Computed values

Task: estimate the HSE06 result for CsAgHfF6 (space group P312) (remark: without LO-TO splitting).
Answer: top zone-centre optical mode 576 cm⁻¹

Q: What does r2SCAN give for HfSn2 (space group Cmcm) (-2.25% biaxial strain in the (001) plane) (remark: without LO-TO splitting)?
A: The top zone-centre optical mode is 180 cm⁻¹.

Q: What does HSE06 give for HgBeZn₂S₂Se₂ (space group P2, #3) (+4.5% shear strain between [001] and [010]) (remark: without LO-TO splitting)?
A: The top zone-centre optical mode is 481 cm⁻¹.

Task: estimate the Tersoff (force field) result for beta-gallium nitride (at 8 GPa) (remark: without LO-TO splitting).
Answer: top zone-centre optical mode 829 cm⁻¹
Experiment gives GaN (F-43m) at ambient pressure a highest zone-centre phonon of 552 cm⁻¹.

Q: What does r2SCAN give for Cr₂Mn (space group Cmcm, #63) (+0.8% biaxial strain in the (010) plane) (remark: without LO-TO splitting)?
A: The top zone-centre optical mode is 332 cm⁻¹.

Task: estimate the r2SCAN result for Cu₂Ga₂STe₃ (space group C2, #5) (remark: without LO-TO splitting).
Answer: top zone-centre optical mode 301 cm⁻¹

Task: estimate the vdW-DF-cx result for K3H2F (space group P-3m1) (remark: without LO-TO splitting).
Answer: top zone-centre optical mode 808 cm⁻¹

Task: estimate the LDA result for 2H-tungsten ditelluride (space group P6₃/mmc, #194) (-0.8% uniaxial strain along [0001]) (remark: without LO-TO splitting).
Answer: top zone-centre optical mode 248 cm⁻¹

Task: estimate the MACE-MPA-0+D3(BJ) (machine-learned potential) result for chalcopyrite cadmium germanium arsenide (+3% uniaxial strain along [110]) (remark: without LO-TO splitting).
Answer: top zone-centre optical mode 251 cm⁻¹
Measurements on unstrained CdGeAs2 (I-42d) find a highest zone-centre phonon of 273.7 cm⁻¹ (room-temperature micro-Raman).

Task: estimate the r2SCAN result for Ge₃Se₄O₂ (space group P1, #1) (remark: without LO-TO splitting).
Answer: top zone-centre optical mode 794 cm⁻¹

Task: estimate the MACE-MPA-0 (machine-learned potential) result for Ba₂Au (space group I4/mmm, #139) (remark: without LO-TO splitting).
Answer: top zone-centre optical mode 88 cm⁻¹

Task: estimate the rVV10 result for GaAl₃N₃Sb (space group P3m1, #156) (remark: without LO-TO splitting).
Answer: top zone-centre optical mode 733 cm⁻¹

Task: estimate the PET-OMat-S (machine-learned potential) result for Ag4SiGeS6 (space group Cm) (remark: without LO-TO splitting).
Answer: top zone-centre optical mode 532 cm⁻¹

Task: estimate the r2SCAN result for C15 TaCr₂ (remark: without LO-TO splitting).
Answer: top zone-centre optical mode 417 cm⁻¹

Task: estimate the MACE-MPA-0+D3(BJ) (machine-learned potential) result for LiTlO (space group R-3m) (remark: without LO-TO splitting).
Answer: top zone-centre optical mode 501 cm⁻¹

Q: What does PET-MAD-S 1.6 (machine-learned potential) give for HfNb₂Mo (space group Immm, #71) (remark: without LO-TO splitting)?
A: The top zone-centre optical mode is 201 cm⁻¹.

Q: What does PET-OMAD-S+D3(BJ) (machine-learned potential) give for SnGeSe4 (space group C2/m) (remark: doubtful: it relaxed to a cell whose proportions differ from the given one's by over 8%; without LO-TO splitting)?
A: The top zone-centre optical mode is 251 cm⁻¹.

Q: What does PET-MAD-S 1.6 (machine-learned potential) give for Ta2Al3Pb (space group Fmmm) (remark: without LO-TO splitting)?
A: The top zone-centre optical mode is 334 cm⁻¹.

Q: What does rVV10 give for As2Se3 (space group C2/m) (-1.5% uniaxial strain along [010]) (remark: without LO-TO splitting)?
A: The top zone-centre optical mode is 230 cm⁻¹.

Task: estimate the PET-OMat-S+D3(BJ) (machine-learned potential) result for In₅AlAs₃Bi₃ (space group P3m1, #156) (remark: without LO-TO splitting).
Answer: top zone-centre optical mode 340 cm⁻¹

Q: What does PBEsol give for ZnIn₂SnSb₄ (space group I4̄2m, #121) (remark: without LO-TO splitting)?
A: The top zone-centre optical mode is 189 cm⁻¹.

Q: What does PET-OMAD-S (machine-learned potential) give for NbMo (space group Cmmm, #65) (remark: without LO-TO splitting)?
A: The top zone-centre optical mode is 236 cm⁻¹.

Task: estimate the r²SCAN+D3(BJ) result for sulfur (space group P3₂21, #154) (+1.5% uniaxial strain along [0001]) (remark: without LO-TO splitting).
Answer: top zone-centre optical mode 503 cm⁻¹
Measurements on unstrained S (Fddd) find a highest zone-centre phonon of 476.8 cm⁻¹ (vibrational spectroscopy below 20 K).

Task: estimate the PET-OMat-S (machine-learned potential) result for PbBeZn₂S₄ (space group P3m1, #156) (remark: without LO-TO splitting).
Answer: top zone-centre optical mode 511 cm⁻¹